Simulation summary

PET-OMat-S (machine-learned potential) run on B3P2Sb in No. 156, +0.5% biaxial strain in the (0001) plane finished: volume = 14.0 Å³ per atom
OFR2 run on TaMo6 in No. 166, +2% biaxial strain in the (0001) plane finished: volume = 16.1 Å³ per atom
PET-MAD-S 1.6 (machine-learned potential) run on Mg3Cu2In in No. 123, -0.75% biaxial strain in the (001) plane finished: lowest ω_opt(Γ) (< 0 if imaginary) = 66.47 cm⁻¹
EAM (force field) run on WPtAu in P4/nmm (remark: doubtful: it relaxed to a cell whose proportions differ from the given one's by over 8%; without LO-TO splitting) finished: highest Γ-point phonon frequency = 168 cm⁻¹
rVV10 run on InGeS3 in No. 12 finished: average distance d_avg from Ge to the 4 nearest atoms = 2.291 angstrom
MACE-MPA-0 (machine-learned potential) run on Ca3Zn in P-6m2 finished: volume = 35.9 Å³ per atom
PET-OMat-S (machine-learned potential) run on CaLiAuAl in No. 36 finished: shear modulus (VRH average) = 18.87 GPa, Hill-averaged Young's modulus = 49.64 GPa, VRH Poisson's ratio = 0.316, polycrystalline longitudinal sound velocity = 3.646 km/s, aggregate shear-wave velocity V_S = 1.893 km/s, Debye temperature Θ_D from the average sound velocity = 227.3 K
r2SCAN+D3(BJ) run on rhombohedral Bi2Se3 in R-3m, +1.2% uniaxial strain along [11-20] finished: ΔE vs. the undeformed cell = 0.833 meV per atom, σ_uniaxial (tensile > 0) = 0.767 GPa
r2SCAN run on Ba2RuBO6 in Fm-3m (remark: not the ground state) finished: theoretical band gap = 0.36 eV
PBEsol run on BaSr2ZnTe4 in No. 10 finished: orientationally averaged effective hole mass (harmonic average) = 0.245 mₑ
r2SCAN-L run on W5Mo3 in No. 229 finished: volume = 16.0 Å³ per atom
PET-MAD-S 1.6 (machine-learned potential) run on B20 iron monosilicide (remark: without LO-TO splitting) finished: highest Γ-point phonon frequency = 467 cm⁻¹ [experimental value: highest zone-centre phonon 454 cm⁻¹ (cubic B20, single crystal, 4 K, far-infrared reflectivity)]